DFT results

[r2SCAN+D3(BJ)] SnCl4 (space group P2/c), +2.4% biaxial strain in the (001) plane: V/N = 27.6 Å³/atom
[DFT (PBEsol)] K2MoO6Zr (space group P4/mmm), at a pressure of 6 GPa: V/N = 12.7 Å³/atom
[r2SCAN meta-GGA] lithium metatantalate (space group P4/mbm): V/N = 11.4 Å³/atom [lab value: LiTaO3 (R3c): volume 10.57 Å³/atom (293 K, diffraction)]
[Stillinger-Weber (force field)] tiemannite (mercury(II) selenide), (111) biaxial strain, ε = -1.2%: V/N = 27.8 Å³/atom [lab value: unstrained HgSe (F-43m): volume 27.98 Å³/atom (diffraction)]
[DFT (PBEsol)] C2Cr3Fe3Ni2 (space group P-4m2), -0.8% uniaxial strain parallel to [110] (remark: doubtful): V/N = 10.3 Å³/atom
[DFT (PBEsol)] CN2NbTaV (space group Amm2), (010) biaxial strain, ε = -1.5%: V/N = 10.5 Å³/atom
[EAM (force field)] hcp metallic silver, (0001) biaxial strain, ε = -1.5%: V/N = 16.8 Å³/atom [lab value: unstrained Ag (P63/mmc): volume 17.81 Å³/atom (diffraction)]
[DFT (PBE)] AlMoTiW (space group F-43m): V/N = 15.7 Å³/atom